DFT results

ordered HfS0.5Se0.5Te (P3m1, no. 156), phosphorus substitutional on sulfur, 1 in 4 by PET-OMat-S (machine-learned potential) (remark: doubtful: it includes the strain energy of another functional's geometry) -> substitution energy E_sub 1.6 eV
1T-TiSe2 (P-3m1), sheet, 4 layers by PBE+D3(BJ) -> cleaving energy 0.6 J/m²
Sn3STe2 (P-3m1), (10-10) surface, 11.2 Å film by MACE-MPA-0 (machine-learned potential) -> surface energy σ 0.2 J/m²
ordered MoS1.5Se0.5 (C2/m, no. 12) by PET-MAD-S 1.6+D3(BJ) (machine-learned potential) -> volume per atom 19 A^3/atom
MnNiCl2I2 (Cm), sheet, 2 layers by LDA (remark: doubtful) -> work function φ 5.1 eV
ilmenite-type magnesium metastannate (R-3, no. 148) by SevenNet-l3i5 (machine-learned potential) -> formation enthalpy -2.1 eV per atom
Ba5Si3 (P4/ncc, no. 130) by revPBE -> N(E) within ~0.4 eV of EF 0.621 states/eV per atom
rock-salt YN (Fm-3m), (001) surface, 7.4 Å film by PBE -> conduction band minimum below the vacuum level 2.8 eV
hexagonal close-packed rhodium (10-11), 10.3 Å film by PBE (remark: doubtful: it includes the strain energy of another functional's geometry) -> surface energy σ 2.1 J/m²
ordered TiSTe0.25Se0.75 (P3m1, no. 156), atomically thin sheet, 2 layers by r²SCAN+D3(BJ)-ATM+SOC -> work function φ 5.5 eV
ordered ThSe0.5S2.5 (Pm, no. 6), atomically thin sheet, 1 layer by rVV10 -> cleaving energy 0.3 J/m²
BiAsO4 (I41/a), (001) surface, 8.7 Å film by LAK -> ionization energy 7.6 eV
CaMg3CdO5 (Imm2, no. 44) by HSE06@PBE -> computed VBM–CBM gap 3.9 eV
BP, (110) film, about 11 Å thick by PBE0@PBE -> computed VBM–CBM gap 1.7 eV
FeCo2Ni (P4/mmm) by WC -> net spin moment 1.6 μB per atom
ordered In1.5Al1.5N2P (P3m1, no. 156), germanium substitutional on aluminum (next to 3 N), 11.1% Ge by r2SCAN -> N(E) within ~0.4 eV of EF 0.082 states/eV per atom
AlScO3 (P3m1, no. 156), atomically thin sheet, 3 layers by MACE-MPA-0+D3(BJ) (machine-learned potential) -> cleaving energy 1.2 J/m²
wurtzite BeO (P63mc), (10-10) surface, 14.0 Å film by PBEsol -> conduction band minimum below the vacuum level 1.4 eV; vs expt.: BeO (P63mc): electron affinity = 1.5 eV
SnC7 (P-43m, no. 215), antimony substitutional on tin, 1 in 4 by r2SCAN -> length of lattice vector a 4.021 Å, average distance from the dopant site to its 4 nearest neighbors 1.941 Å, relative change in volume per atom 0.419 %
4H-silicon carbide (10-10) (P63mc, no. 186), 10.7 Å film, hydrogen-capped by HSE06 -> conduction band minimum below the vacuum level 2.0 eV
Co3PtSi4 (R3, no. 146) by r²SCAN+rVV10 -> N(E) within ~0.4 eV of EF 0.337 states/eV per atom
LiAg3I4 (P-43m, no. 215), cadmium substitutional on lithium, 1 in 4 by PBEsol (remark: doubtful: the moment doesn't fit the electron count, so bands are partly filled on this k-mesh) -> total spin moment ms of the cell 0.746 Bohr magnetons, largest single-site spin moment (m_max) 0.190 Bohr magnetons
Hf5VC2N4 (Cm) by r2SCAN -> N(E) within ~0.4 eV of EF 0.203 states/eV per atom, spin polarization near the Fermi level 1.63 %, largest single-site spin moment (m_max) 1.541 Bohr magnetons
ordered Cd0.6Hg0.2Zn0.2Te (010) (Cm, no. 8), 4.5 Å film by PBEsol -> surface energy σ 0.2 J/m²
C (carbon) (Fd-3m, no. 227), silicon substitutional, 1 in 54 by LDA -> substitution energy E_sub 4.4 eV
Hf2CrN3 (Fmmm) by PBE -> volume per atom 11 A^3/atom
ordered Si0.5Ge0.125Sn0.375 (R3m, no. 160) by PBEsol -> N(E) within ~0.4 eV of EF 0.058 states/eV per atom
Sn2PbHgSeTe3 (Amm2) by SevenNet-0 (machine-learned potential) -> formation enthalpy -0.3 eV per atom
MgMnS2 (010) (Cm, no. 8), 3.6 Å film by HSE06 (remark: not the ground state) -> conduction band minimum below the vacuum level 3.2 eV
orthorhombic GeS (Pnma), sheet, 2 layers by HSE06@PBE -> computed VBM–CBM gap 2.0 eV; vs expt.: GeS (Pnma): band gap = 1.6 eV (nanostructure, 60 layers, absorption edge)
WReS4 (Cm, no. 8) by PBEsol (remark: doubtful: it includes the strain energy of another functional's geometry) -> formation enthalpy -0.7 eV per atom
Ru (ruthenium) (Fm-3m, no. 225), (110) slab, 8.1 Å film by PBE -> N(E) within ~0.2 eV of EF 1.258 states/eV per atom